When an isolated sheet of Sc₂Ge₂S₅ (P-3m1, no. 164) (layer number N = 1) is calculated with DFT-HSE06, the valence band maximum below the vacuum level is 6.29 eV.

When the (11-20) surface of CsNaF2 (R-3m) (5.7 Å film) is calculated with DFT-PBE, the valence band maximum below the vacuum level is 5.08 eV.

When a (010)-oriented surface of Ga₃AlP₂As₂ (Cm, no. 8) (9.9 Å thick film) is calculated with PBEsol+D3, the valence band maximum below the vacuum level is 5.17 eV.

When a (111)-oriented surface of cubic disilver oxide (5.4 Å thick film) is calculated with HSE06+D3(BJ)-ATM, the valence band maximum below the vacuum level is 5.72 eV.

When a (010)-oriented surface of Ga₃AlN₃P (Cm, no. 8) (8.3 Å thick film) is calculated with DFT (LDA), the valence band maximum below the vacuum level is 5.31 eV.

When a (100)-oriented surface of HfTiO₄ (hafnium titanate) (P-42₁m, no. 113) (9.4 Å thick film) is calculated with DFT-PBEsol, the valence band maximum below the vacuum level is 7.56 eV.

When an isolated sheet of InS (indium(II) sulfide) is calculated with DFT-PBEsol, the valence band maximum below the vacuum level is 6.40 eV.

We ran HSE06@PBE on a (11-20)-oriented surface of LaAgO₂ (R-3m, no. 166) (5.7 Å thick film) and found that its valence band maximum below the vacuum level is 4.89 eV.

When a (11-20)-oriented surface of Ga₂AlSb₃ (P3m1, no. 156) (8.8 Å thick film) is calculated with HSE06@PBE, the valence band maximum below the vacuum level is 4.95 eV.

When an isolated sheet of InGaSe₂ (Pm, no. 6) (layer number N = 1) is calculated with PBE+D3(BJ), the valence band maximum below the vacuum level is 5.92 eV.

We ran PBE+D3(BJ) on a sheet of ScGaS3 (P3m1) (1 layer) (remark: doubtful) and found that its valence band maximum below the vacuum level is 7.02 eV.

When an isolated sheet of WS₂ (tungsten(IV) sulfide) (P6₃/mmc, no. 194) (2L) is calculated with DFT (LDA), the valence band maximum below the vacuum level is 5.50 eV. Measurements on WS2 (R3m) find an ionisation energy of 5.74 eV (film, 1 layer).

When a (11-20)-oriented surface of HgSnNP (P3m1, no. 156) (3.9 Å thick film) is calculated with DFT-PBEsol, the valence band maximum below the vacuum level is 4.97 eV.

We ran PBE+D3(BJ) on a (11-20)-oriented surface of Al₅P₃As₂ (R3m, no. 160) (4.0 Å thick film) and found that its valence band maximum below the vacuum level is 5.86 eV.

When the (100) surface of α-cristobalite SiO2 (P43212) (5.0 Å film) is calculated with HSE06@PBE, the valence band maximum below the vacuum level is 9.92 eV. In experiments on SiO2 (amorphous), the ionisation energy is 9.4 eV.

We ran DFT-PBE on a (11-20)-oriented surface of Mg₃ZnO₄ (R-3m, no. 166) (6.0 Å thick film) and found that its valence band maximum below the vacuum level is 4.83 eV.